| formula | symmetry | system | observed | method | remark | result |
|---|---|---|---|---|---|---|
| iridium palladium nickel germanide (IrPd<sub>2</sub>NiGe<sub>2</sub>) | P-4m2 | - | - | DFT-PBE | - | lattice constant a 3.729 Å; lattice constant c 6.435 Å; density 11.30 g/cm³; mean distance to the nearest neighbour 2.455 Å |
| La3Ti2FeO9 | P4/mmm | - | - | DFT-PBEsol | - | lattice constant a 3.890 Å; lattice constant c 11.49 Å; density 6.802 g/cm³; mean distance to the nearest neighbour 2.065 Å |
| ordered ZnS<sub>0.25</sub>Se<sub>0.5</sub>Te<sub>0.25</sub> | Pmm2 | - | - | DFT-PBEsol | - | lattice constant a 4.019 Å; lattice constant b 4.020 Å; lattice constant c 11.28 Å; density 5.278 g/cm³; mean distance to the nearest neighbour 2.430 Å; shortest distance from Zn to its first shell of neighbours 2.362 Å |
| Co<sub>2</sub>Sn intermetallic | P6<sub>3</sub>/mmc | under 10 GPa pressure | Co2Sn (P63/mmc) at ambient pressure: a = 4.109, c = 5.18 Å (diffraction) | DFT-PBEsol | - | lattice constant a 4.160 Å; lattice constant c 5.041 Å; density 10.40 g/cm³; mean distance to the nearest neighbour 2.441 Å; mean distance from the Co site to its first shell of neighbours 2.644 Å |
| ordered Ta<sub>0.5</sub>Nb<sub>2.5</sub>Mo<sub>3</sub>Al<sub>2</sub> | C2 | (001) in-plane biaxial strain of +2.4% | - | DFT-r2SCAN | - | lattice constant a 7.317 Å; lattice constant b 7.334 Å; lattice constant c 10.00 Å; density 8.223 g/cm³; mean distance to the nearest neighbour 2.607 Å; shortest distance from Ta to its first shell of neighbours 2.519 Å |
| erbium chromium boride (ErCrB<sub>4</sub>) | Pbam | - | a = 5.906, b = 11.41, c = 3.436 Å (polycrystal, powder X-ray diffraction, on the paper's own axes) | DFT-PBE | - | lattice constant a 5.908 Å; lattice constant b 11.41 Å; lattice constant c 3.417 Å |
| FeTeSe | Pmn2<sub>1</sub> | (001) in-plane biaxial strain of -1% | - | DFT-PBE | - | lattice constant a 3.721 Å; lattice constant b 4.971 Å; lattice constant c 6.048 Å; density 7.788 g/cm³; mean distance to the nearest neighbour 2.447 Å; shortest distance from Se to its first shell of neighbours 2.423 Å |
| Co<sub>2</sub>PdNi<sub>3</sub> intermetallic | P3m1 | (0001) in-plane biaxial strain of -1.5% | - | DFT-PBEsol | - | lattice constant a 2.487 Å; lattice constant c 12.32 Å; density 10.07 g/cm³; mean distance to the nearest neighbour 2.438 Å; shortest distance from Pd to its first shell of neighbours 2.487 Å; longest distance from Pd to its first shell of neighbours 2.643 Å |
| TaWMo<sub>2</sub> intermetallic | P2/m | (001) in-plane biaxial strain of -2% | - | DFT-r2SCAN | - | lattice constant a 2.719 Å; lattice constant b 4.400 Å; lattice constant c 5.391 Å; density 14.52 g/cm³; mean distance to the nearest neighbour 2.713 Å; shortest distance from Mo to its first shell of neighbours 2.711 Å |
| NiFe | P4mm | - | NiFe (tetrataenite, P4/mmm): density 8.275 g/cm³ (calculated from cell) | DFT-PBE | - | lattice constant a 2.505 Å; lattice constant c 14.42 Å; density 8.411 g/cm³; mean distance to the nearest neighbour 2.505 Å; shortest distance from Fe to its first shell of neighbours 2.505 Å; longest distance from Fe to its first shell of neighbours 2.608 Å |
| cobalt tungsten silicide (Co<sub>4</sub>W<sub>4</sub>Si<sub>7</sub>) | I4/mmm | - | - | DFT-PBE | - | lattice constant a 12.34 Å; lattice constant c 4.923 Å |
| niobium titanium carbide (NbTi<sub>3</sub>C<sub>4</sub>) | R-3m | (0001) in-plane biaxial strain of -2% | - | DFT (LDA) | - | lattice constant a 2.991 Å; lattice constant c 30.16 Å; density 6.064 g/cm³; mean distance to the nearest neighbour 2.129 Å; shortest distance from Ti to its first shell of neighbours 2.119 Å; longest distance from Ti to its first shell of neighbours 2.130 Å |
| scandium tantalum oxide (ScTaO<sub>4</sub>) | P-4m2 | under 10 GPa pressure | - | DFT (LDA) | - | lattice constant a 3.425 Å; lattice constant c 4.975 Å; density 8.249 g/cm³; mean distance to the nearest neighbour 2.000 Å; shortest distance from Ta to another atom 1.971 Å |
| tetragonal spinel Mn<sub>3</sub>O<sub>4</sub> | - | -0.75% [001] uniaxial strain | unstrained Mn3O4 (hausmannite (alpha), I41/amd): density 4.84 g/cm³; unstrained Mn3O4 (tetragonal, I41/amd): a = 5.75, c = 9.42 Å | DFT-PBE | not the ground state | lattice constant a 5.838 Å; lattice constant c 9.542 Å; density 4.673 g/cm³; mean distance to the nearest neighbour 1.966 Å; shortest distance from O to its first shell of neighbours 1.954 Å; longest distance from O to its first shell of neighbours 2.035 Å |
| ordered Ge<sub>0.25</sub>Si<sub>0.75</sub>O<sub>2</sub> | Immm | (010) in-plane biaxial strain of -1.5% | - | DFT-PBEsol | - | lattice constant a 5.381 Å; lattice constant b 6.023 Å; lattice constant c 5.949 Å; density 4.907 g/cm³; mean distance to the nearest neighbour 1.763 Å; shortest distance from Si to its first shell of neighbours 1.749 Å |
| Tl2TaNbO6 | P4/mmm | +1% uniaxial strain along [110] | - | DFT-PBEsol | - | lattice constant a 4.047 Å; lattice constant c 8.058 Å; density 9.798 g/cm³; mean distance to the nearest neighbour 2.183 Å; shortest distance from O to its first shell of neighbours 2.013 Å; longest distance from O to its first shell of neighbours 2.023 Å |